Calculated properties

compound, space group, case, functional, remark, result, experiment
rock salt AlN with Ca on 25% of the cation sites and Ti on 25% of the cation sites, -, "stress-free, one quasi-random Al24Ca12Ti12N48 cell", PBEsol, not checked against measurements, unit-cell parameter a 4.321 Å, -
"In-substituted Al0.67Sc0.33N in the layered hexagonal phase, kept flat, with In at 16.7% cation-site occupancy", -, "relaxed lattice parameters and positions (zero stress), one Al24Sc16In8N48 SQS, no configurational averaging", r2SCAN+rVV10, not checked against measurements, unit-cell parameter a 3.499 Å; c-axis length 4.422 Å, -
polar orthorhombic Hf0.5Zr0.5O2 with Ge substituting for 6.25% of the cations, -, "(111) film, +1% biaxial strain, one Hf15Zr15Ge2O64 SQS", LDA, not checked against measurements, unit-cell parameter a 5.244 Å; cell length b 4.987 Å; c-axis length 5.011 Å, -
"Zn and V co-doped wurtzite AlN (4.17% and 2.08% of cation sites, respectively)", -, "relaxed lattice parameters and positions (zero stress), one Al45Zn2VN48 SQS, no configurational averaging", PBEsol, not checked against measurements, unit-cell parameter a 3.121 Å; c-axis length 4.993 Å, -
Al0.67Sc0.33N in the NaCl (B1) structure containing 12.5% lutetium on the metal sites, -, "relaxed lattice parameters and positions (zero stress), one Al26Sc16Lu6N48 SQS, no configurational averaging", PBEsol, not checked against measurements, unit-cell parameter a 4.309 Å, -
RhB, P63/mmc, -, PBEsol, -, a-axis lattice constant 3.3562 Å; unit cell dimension c 4.085 Å, "a = 3.309, c = 4.224 Å (hexagonal)"
TaRuSi, Ima2, lattice parameters ordered b > a > c, r2SCAN, -, a-axis lattice constant 7.254 Å; unit cell dimension b 11.141 Å; unit cell dimension c 6.470 Å, "a = 7.132, b = 11.292, c = 6.547 Å (orthorhombic TiFeSi type, 300 K, powder XRD, on the paper's own axes)"
polar orthorhombic (Pca21) Hf0.5Zr0.5O2 with Sr on 3.12% of the cation sites and compensating vacancies on 1.56% of the O sites, -, "(111) film, 0% biaxial strain, one Zr16Hf15SrO63 SQS", PBEsol, not checked against measurements, unit-cell parameter a 5.251 Å; cell length b 5.043 Å; c-axis length 5.079 Å, -
wurtzite GaN alloyed with In at 33.3% of the cation sites, -, "(0001) film, -1% biaxial strain, one Ga32In16N48 SQS", LDA, not checked against measurements, unit-cell parameter a 3.235 Å; c-axis length 5.345 Å, -
anatase polymorph of TiO2 with 1 O-site vacancy and substitution of 2 Ti by Sc per 16 formula units, -, "zero-stress geometry in Pm, lowest-energy atomic arrangement found, directions of the perfect anatase cell, taking a ≤ b", r2SCAN+rVV10, not checked against measurements, cell parameter a 3.786 Å; unit-cell dimension b 3.793 Å; cell length c 9.717 Å; unit-cell volume per formula unit (V/Z) 34.89 Å³; largest absolute difference between a cell angle and 90° 0.2 °, -
"polar o-phase ZrO2 with Ce on 6.25% of cation sites, the dopants occupying neighbouring cation planes one after another, perpendicular to the Pca2_1 c axis", -, "variable-cell relaxation to zero stress, Zr30Ce2O64 supercell", PBEsol, -, unit-cell parameter a 5.274 Å; cell length b 5.079 Å; c-axis length 5.097 Å, -
zinc blende ZnO with uncompensated vacancies on 6.25% of the O sites, -, "variable-cell relaxation to zero stress, Zn48O45 supercell", LDA, not checked against measurements, unit-cell parameter a 4.444 Å, -